{"formula": "monoclinic Cl3LiMg", "sg": "C2/m", "xc": "r2SCAN0", "calculated energy gap [eV]": 8.33}
{"formula": "orthorhombic AsNiV", "sg": "Pnma", "xc": "DFT (r2SCAN)", "density [g/cm3]": 7.72, "energy relative to the most stable decomposition products [meV/atom]": -22, "cohesive energy of the solid [eV per atom]": 4.57, "Fermi-level density of states [per eV per atom]": 0.41}
{"formula": "cubic MgPdTe", "sg": "F-43m", "xc": "DFT (r2SCAN)", "calculated energy gap [eV]": 0.00}
{"formula": "CdSeO3·H2O", "sg": "Ama2", "xc": "r2SCAN+D4", "density [g/cm3]": 4.35, "energy relative to the most stable decomposition products [meV/atom]": 12, "measured": "CdSeO3(H2O) (orthorhombic): density 4.355 g/cm³ (calculated from X-ray cell)"}
{"formula": "hexagonal AuLaPb", "sg": "P63mc", "xc": "DFT (r2SCAN)", "volume [A^3/atom]": 27.3}
{"formula": "tetragonal Be2SSe", "sg": "I-42d", "xc": "diffusion Monte Carlo on cohesion (with LDA's fixed nodes)", "cohesive energy E_coh from diffusion quantum Monte Carlo [eV per atom]": 4.20}
{"formula": "Sr2MnO2Cl2", "sg": "I4/mmm", "xc": "r2SCAN+rVV10", "enthalpy of formation [eV per atom]": -2.72}
{"formula": "hexagonal F2HY", "sg": "P63/mmc", "xc": "rev-vdW-DF2", "enthalpy of formation [eV per atom]": -2.83}
{"formula": "B2 GdMg", "xc": "DFT (PBE)", "magnetization M [μ_B/atom]": 3.80, "measured": "net moment 2.5 μB/atom (roughly, the net moment of a canted state, at a low temperature, by magnetisation measurements)"}
{"formula": "orthorhombic FeGaMnO4", "sg": "Imma", "xc": "DFT (r2SCAN)", "volume [A^3/atom]": 10.8}
{"formula": "PtBe2", "sg": "Fddd", "case": "compare: mixture", "xc": "RPBE", "V_RPBE [A^3/atom]": 10.71, "RPBE formation energy [eV per atom]": -0.621}
{"formula": "orthorhombic BaCaP2Zn", "sg": "Cmc21", "xc": "LAK", "density [g/cm3]": 3.98, "energy relative to the most stable decomposition products [meV/atom]": -32}
{"formula": "trigonal GaInS4Zn", "sg": "P3m1", "xc": "HSEsol", "enthalpy of formation [eV per atom]": -0.75}
{"formula": "LiMo2NS3", "sg": "Pm", "xc": "hybrid DFT (HSE06)", "calculated energy gap [eV]": 0.92}
{"formula": "triclinic Ba2CO6Si", "sg": "P1", "xc": "hybrid DFT (HSE06)", "calculated minimum direct band gap [eV]": 6.58}
{"formula": "FeRh8", "sg": "I4/mmm", "xc": "DFT (r2SCAN)", "volume [A^3/atom]": 13.6}
{"formula": "monoclinic Ba7PdZn", "sg": "C2/m", "xc": "DFT (r2SCAN)", "enthalpy of formation [eV per atom]": -0.15}
{"formula": "chalcopyrite copper indium sulfide", "sg": "I-42d", "xc": "hybrid DFT (HSE06)", "calculated energy gap [eV]": 1.22, "measured": "band gap 1.53 eV (chalcopyrite, 300 K)"}
{"formula": "monoclinic HLu3O10Ta2", "sg": "Pc", "xc": "r2SCANh", "volume [A^3/atom]": 11.6}
{"formula": "tetragonal O6Sr2TiZr", "sg": "I4/m", "xc": "DFT (PBE)", "magnetization M [μ_B/atom]": 0.00}
{"formula": "orthorhombic GdPt", "sg": "Pnma", "xc": "DFT (r2SCAN)", "magnetization M [μ_B/atom]": 3.65, "measured": "saturation moment per atom 3.35 μB (polycrystal, 4.2 K, spontaneous magnetization)"}
{"formula": "CoO", "sg": "C2/m", "xc": "r2SCAN+U+rVV10", "volume [A^3/atom]": 11.2, "measured": "CoO (Fm-3m): volume 9.68 Å³/atom (diffraction)"}
{"formula": "tetragonal calcium lanthanum sulfide", "sg": "I-42d", "xc": "r2SCAN+rVV10", "magnetization M [μ_B/atom]": 0.00}
{"formula": "Zr3O4", "sg": "I-43d", "xc": "DFT (PBE)", "magnetization M [μ_B/atom]": 0.00}
{"formula": "monoclinic BKO4Pt", "sg": "P21/m", "xc": "DFT (r2SCAN)", "volume [A^3/atom]": 12.8}
{"formula": "monoclinic HKO3V", "sg": "Pm", "xc": "r2SCAN+rVV10", "calculated energy gap [eV]": 0.00}
{"formula": "tetragonal GaIn4P5", "sg": "I-4", "xc": "DFT (r2SCAN)", "enthalpy of formation [eV per atom]": -0.40}
{"formula": "rhombohedral GeIrMn2O6", "sg": "R3", "xc": "r2SCAN+U", "largest atomic magnetic moment [μ_B]": 4.06, "saturation magnetization [T]": 0.97, "abs((N_↑ − N_↓)/(N_↑ + N_↓)) at EF [%]": 100, "magnetic energy difference ΔE = E_other − EFM (lowest-energy other order) [meV per magnetic atom]": 8.1}
{"formula": "monoclinic LuO6Sr2W", "sg": "C2/m", "xc": "r2SCAN+U", "enthalpy of formation [eV per atom]": -3.16}
{"formula": "CuTaMoS4", "sg": "Pmma", "xc": "DFT (PBE)", "magnetization M [μ_B/atom]": 0.00}
{"formula": "thenardite-type cadmium orthosilicate", "xc": "DFT (r2SCAN)", "magnetization M [μ_B/atom]": 0.00}
{"formula": "tetragonal CeHSc2Si2", "sg": "I4/mmm", "xc": "DFT (r2SCAN)", "volume [A^3/atom]": 18.2}